Calculated properties

| Crystal | Space group | Case | Functional | Remark | Result | experiment |
|---|---|---|---|---|---|---|
| Cu3AgCd2Si2Se4Te4 | C2 | keeping the Cu3AgCd2Si2S4Te4 lattice | r2SCAN+D4 | - | calculated min. direct gap 0.714 eV | - |
| Sb4SSe3Te2 | R3m | - | r2SCAN+rVV10 | - | calculated min. direct gap 0.473 eV | - |
| zinc metasilicate (ZnSiO3) | R32 | -1.5% (0001) biaxial strain | HSE06@PBE | - | calculated min. direct gap 5.898 eV | - |
| C4H5IN2O | P-1 | under an applied pressure of 4 GPa | PBE0-1/3 | - | calculated min. direct gap 5.947 eV | - |
| ScSeTe | P-1 | - | QSGW | - | calculated min. direct gap 1.725 eV | - |
| SnIBr2 | C2/m | -2% (001) biaxial strain | GW (G₀W₀@r2SCAN) | - | calculated min. direct gap 4.284 eV | - |
| mercurous azide (HgN3) | P2_1/c | - | revM06 | - | calculated min. direct gap 4.729 eV | - |
| C8H10 | P21/c | at 4 GPa | HSE06+D3 | - | calculated min. direct gap 5.009 eV | - |
| alpha-tetrathiafulvalene (C6H4S4) | P2_1/c | +0.5% (001) biaxial strain | r2SCANh | - | calculated min. direct gap 2.105 eV | - |
| Zn3Se2Te | I-4m2 | +3% strain applied along the [100] axis | DFT-HSE06 | - | calculated min. direct gap 1.924 eV; 50th-percentile optical transition energy 6.097 eV; E(ε) − E(0) 4.768 meV per atom; applied uniaxial stress (σ > 0 for tension) 2.124 GPa | - |
| cadmium hafnate (CdHfO3) | R-3 | - | QSGW | - | calculated min. direct gap 5.634 eV | - |
| Cs2Sr2PAs | P4mm | (001) plane strained biaxially by -2.25%, remaining dimensions unchanged | WC | - | calculated min. direct gap 1.229 eV | - |
| MgZn6Se5Te2 | R3m | +1.6% biaxial strain in the (0001) plane | DFT-PBEsol | - | calculated min. direct gap 0.284 eV | - |
| Li6PS5Cl | F-43m | - | mTASK | - | calculated min. direct gap 4.148 eV | band gap = 3.88 eV (powder, UV-vis diffuse reflectance) |
| Sc3IrO6 | R-3 | +1% (0001) biaxial strain | r2SCAN0 | - | calculated min. direct gap 4.927 eV | - |
| Pb2MgGeS4 | Pmm2 | - | DFT-PBEsol | doubtful: the gap is so narrow that the bands may be crossed or inverted | calculated min. direct gap 0.070 eV | - |